1. Ga6P5As (space group #156), neutral gallium vacancy (site 6 of 6), 36-atom supercell, elemental reference states: MACE-MPA-0 (machine-learned potential) formation energy E_f 2.37 eV
2. Fe5Co2Pt2Ni (space group P2/m): DFT (PBEsol) lattice parameter a 6.296 Å, b-axis lattice constant 2.657 Å, unit cell dimension c 7.282 Å, ρ 11.75 g/cc, average nearest-neighbour interatomic distance 2.461 Å, angle between the a and c axes of the conventional cell 101.0 deg
3. TiNbCN (space group #160), (11-20) surface plane, 7.7 Å slab: DFT (PBEsol) electronic density of states near the Fermi level (within about 0.2 eV) 0.438 states/eV per atom
4. PbSiGe2 (space group #160), gallium dopant on a lead site, 25% Ga-doped: DFT (PBE) electronic density of states near the Fermi level (within about 0.4 eV) 0.174 states/eV per atom
5. Sc3B2Al3N8 (space group #6): DFT (PBEsol) hole effective mass mh* harmonically averaged over directions 1.395 m0
6. InGaPAs (space group #160), neutral native indium interstitial, 28-atom supercell, elemental reference states: DFT (PBE) (remark: doubtful: it includes the strain energy of another functional's geometry) formation energy E_f 3.10 eV
7. GeSiO4 (space group #14), (001) surface plane, 9.4 Å slab: DFT (r2SCAN) surface energy 1.85 J m-2
8. NaCl-type LuS, (001) surface plane, 5.3 Å slab: DFT (PBEsol) vacuum work function 2.72 eV
9. TiMoAl6 (space group P4/mmm), Sc substituting for Ti, under -1.2% of biaxial strain in the (001) plane, 1 in 4: DFT (PBEsol) energy of substitution 0.36 eV
10. RbCdHg3As3 (space group #25): MACE-MPA-0 (machine-learned potential) (remark: doubtful: it relaxed to a cell whose proportions differ from the given one's by over 8%) volume 27.7 Å^3/atom
11. ilmenite-type LiTaO3 (space group R-3), neutral Ta vacancy, 40-atom cell: DFT (PBEsol) average outward displacement of the defect's nearest neighbors 0.304 Å, largest host-atom relaxation distance 0.565 Å
12. In2GaAl3P3As3 (space group #8): r²SCAN+D3(BJ) computed lowest direct bandgap 1.800 eV
13. Hf3SSe2Te3, atomically thin sheet: DFT (PBE) (remark: doubtful) vacuum work function 4.67 eV
14. CoAl3 (space group #221), gallium dopant on an aluminum site, substitution level 1/24: DFT (PBEsol) lattice parameter a 3.762 Å, average distance from the dopant site to its 12 nearest neighbors 2.664 Å, relative variation of the volume per atom -0.048 %
15. LuTiB4 (space group Immm): rev-vdW-DF2 electronic density of states near the Fermi level (within about 0.4 eV) 0.227 states/eV per atom
16. Li3Fe3TeO8 (space group R-3m), P substituting for O (6-fold site), 12.5% P: DFT (PBEsol) lattice parameter a 6.035 Å, unit cell dimension c 15.78 Å, average distance from the dopant site to its 6 nearest neighbors 2.324 Å, relative variation of the volume per atom 7.359 %
17. W4S3O5 (space group #8): MACE-MPA-0+D3(BJ) (machine-learned potential) polycrystalline shear modulus in the Voigt-Reuss-Hill approximation 17.21 GPa, E_VRH 45.53 GPa, Poisson's ratio from the Hill-averaged bulk and shear moduli 0.323
18. MgO: DFT (PBEsol) volume 9.7 Å^3/atom [experiment: volume = 9.35 Å³/atom (300 K, diffraction)]
19. hexagonal perovskite RbNiCl3, neutral rubidium vacancy, calculated in a cell of 30 atoms: DFT (r2SCAN) cell spin magnetic moment 11 μB, highest spin magnetic moment among all atomic sites 1.477 μB
20. TiSn3S7Se (space group #8), atomically thin sheet, 2L: r²SCAN+D3(BJ) computed energy gap 0.79 eV
21. SnGeO4 (space group #65), (100) surface plane, 6.5 Å slab: HSE06@PBE valence band maximum below the vacuum level 9.54 eV
22. WMo3N4 (space group #164), niobium dopant on a tungsten site, substitution level 1/4: DFT (r2SCAN) energy of substitution -2.16 eV
23. HfZrN2 (space group #59), (100) surface plane, 7.9 Å slab: DFT (PBEsol) surface energy 2.83 J m-2
24. 4H-ZnS, neutral zinc vacancy (site 1 of 2), biaxial ε∥ = +1.6% on (0001), 32 atoms/cell: DFT (PBEsol) average outward displacement of the defect's nearest neighbors -0.026 Å, largest host-atom relaxation distance 0.080 Å